Compound; Symmetry; System; Method; Remark; Result; observed
TiCl4; P2_1/c; -; revTPSS; it relaxed far from the starting structure; energy of formation -1.61 eV per atom; -
NaGe3P3; Pmc21; -; PBEsol; -; volume 22.3 Å³ per atom; volume 22.51 Å³/atom (93 K, diffraction)
ottemannite Sn2S3; Pnma; -; BLYP; it relaxed far from the starting structure; "lattice constant a 9.874 Å; lattice constant b 3.875 Å; lattice constant c 20.623 Å"; a = 8.864, b = 3.747, c = 14.02 Å (diffraction, on the paper's own axes)
BaLa2In2S7; Pbam; -; r2SCAN; -; volume 24.9 Å³ per atom; -
CsInCl3; I4/m; cell and ions relaxed in r2SCAN+rVV10; r2SCAN0; -; calculated band gap 3.42 eV; optical gap 2.9 eV (charge-ordered distorted double perovskite, 300 K, optical absorbance in diamond anvil cell)
AlCl3; C2/m; -; PET-OMATPES (a learned potential that was trained on r2SCAN), at its own relaxed structure and not DFT's; -; energy of formation -1.77 eV per atom; formation enthalpy -704.2 kJ/mol (298.15 K)
sylvanite (AgAuTe4); -; -; r2SCAN+D4; -; energy of formation -0.08 eV per atom; -
TaCl3; C2/m; -; PBE0; -; calculated band gap 2.16 eV; -
CaC2; I4/mmm; -; rev-vdW-DF2; -; energy of formation -0.08 eV per atom; formation enthalpy -62.7 kJ/mol (298 K)
MnP-type NiSi; Pnma; -; r2SCANh; -; energy of formation -0.50 eV per atom; formation enthalpy -20.6 kcal/mol (298 K)
β1-Ni3Si; -; -; r2SCAN; -; "isotropic shear modulus 117 GPa; isotropic Young's modulus 303 GPa; isotropic Poisson's ratio 0.291; elastic constant C11 349 GPa; elastic constant C12 187 GPa; elastic constant C13 187 GPa"; Young's modulus 139.3 GPa
GdScS3; Pnma; at the r²SCAN equilibrium geometry; CAM-B3LYP; -; calculated band gap 5.57 eV; band gap 2.1 eV (optical band gap)
double perovskite Ba2NiWO6; -; -; optB88-vdW; -; spin moment of Ni 1.55 μB; ordered moment 2.3 μB (perovskite, for Ni, neutron diffraction)
lacunar spinel AlV4S8; F-43m; -; rev-vdW-DF2; -; volume 17.0 Å³ per atom; -
spinel MnFe2O4; Fd-3m; -; PBE+U; -; electronic permittivity 6.40; -
chalcopyrite CuAlSe2; -; -; revPBE; -; "lattice constant a 5.698 Å; lattice constant c 11.223 Å"; a = 5.602, c = 10.944 Å (chalcopyrite)
NH6AsO4; I-42d; -; r2SCAN+D3; -; electronic permittivity 2.49; -
SmCrO3; Pnma; -; BLYP; -; "longitudinal speed of sound 6.40 km/s; transverse speed of sound 3.52 km/s; Debye temperature 511 K"; -
α-Sr3(PO4)2; -; -; revPBE+D3; -; "lattice constant a 5.412 Å; lattice constant c 19.849 Å"; a = 5.39, c = 19.785 Å (diffraction)
NaAsS2; P2_1/c; -; r2SCAN0; -; energy of formation -0.73 eV per atom; -
Pd2HfIn; Fm-3m; -; r2SCAN; -; energy of formation -0.74 eV per atom; -
CaGeO3 perovskite; Pnma; -; PBE0; -; "elastic constant C33 354 GPa; elastic constant C44 135 GPa; elastic constant C66 151 GPa"; -
YB6; Pm-3m; -; PBE+D3; -; "longitudinal speed of sound 8.70 km/s; transverse speed of sound 4.62 km/s; Debye temperature 651 K"; Debye temperature 706 K (CaB6-type cubic, single crystal, calorimetric, low-temperature specific heat)
K2CuNbS4; Fddd; -; PBEsol; -; "lattice constant a 5.496 Å; lattice constant b 12.992 Å; lattice constant c 22.890 Å"; a = 5.585, b = 13.132, c = 23.126 Å (diffraction, on the paper's own axes)
SbF3; Ama2; -; HSE06+D3; -; "lattice constant a 7.147 Å; lattice constant b 7.375 Å; lattice constant c 4.925 Å"; a = 7.26, b = 7.46, c = 4.95 Å (diffraction, on the paper's own axes)
Ti4Ni2O; Fd-3m; -; r2SCANh; -; "isotropic shear modulus 111 GPa; isotropic Young's modulus 276 GPa; isotropic Poisson's ratio 0.241; elastic constant C11 318 GPa; elastic constant C12 108 GPa; elastic constant C13 108 GPa"; Ti4Ni2O (phase not stated): Young's modulus 261.9 GPa (reaction phase in brazed joint, nanoindentation)
BaZnF4; Cmc2_1; -; r2SCAN+D3; -; static permittivity 11.7; -
scheelite-type NaIO4; I41/a; -; r2SCAN+rVV10, corrected for spin-orbit coupling; -; energy of formation -0.73 eV per atom; formation enthalpy -429 kJ/mol (298 K)
AuGa2; Fm-3m; -; HSE06; -; bulk modulus 75 GPa; -
BeI2; I4_1/acd; -; SCAN; -; calculated least direct gap 4.57 eV; -
rock-salt LaS; Fm-3m; -; rev-vdW-DF2; -; volume 25.0 Å³ per atom; volume 24.24 Å³/atom (diffraction)
CsGdZnTe3; Cmcm; -; PBEsol; -; volume 35.4 Å³ per atom; volume 35.98 Å³/atom (153 K, diffraction)